Calculated properties

crystal & symmetry & lab value & method & result \\
\hline
zirconium dioxide & C2/m, No. 12 & ZrO2 (P21/c): volume = 11.73 Å³/atom (298 K, diffraction) & GGA-PBEsol & volume 15 Å³/atom \\
molybdenum dinitride & P-6m2, No. 187 & - & r²SCAN & calculated smallest direct band-gap energy E_g,dir 1.30 eV \\
Rb2FeF4 & I4/mmm, No. 139 & - & r²SCAN & net spin moment 0.0 μB/atom \\
C5H2NCl5 & P1, No. 1 & - & r2SCAN+rVV10 & calculated smallest direct band-gap energy E_g,dir 3.32 eV \\
PmPd6Bi & Fm-3m, No. 225 & - & r²SCAN & heat of formation -0.5 eV per atom \\
CuCoF6 & P21/c, No. 14 & - & r2SCAN+U & volumetric mass density 4.27 g/cc; energy above the convex hull of competing phases 0 meV/atom \\
NaGdTi2O6 & Pmn21 & - & r²SCAN & calculated smallest direct band-gap energy E_g,dir 2.92 eV \\
ScNbF6 & Fm-3m, No. 225 & - & r²SCAN & heat of formation -3.6 eV per atom \\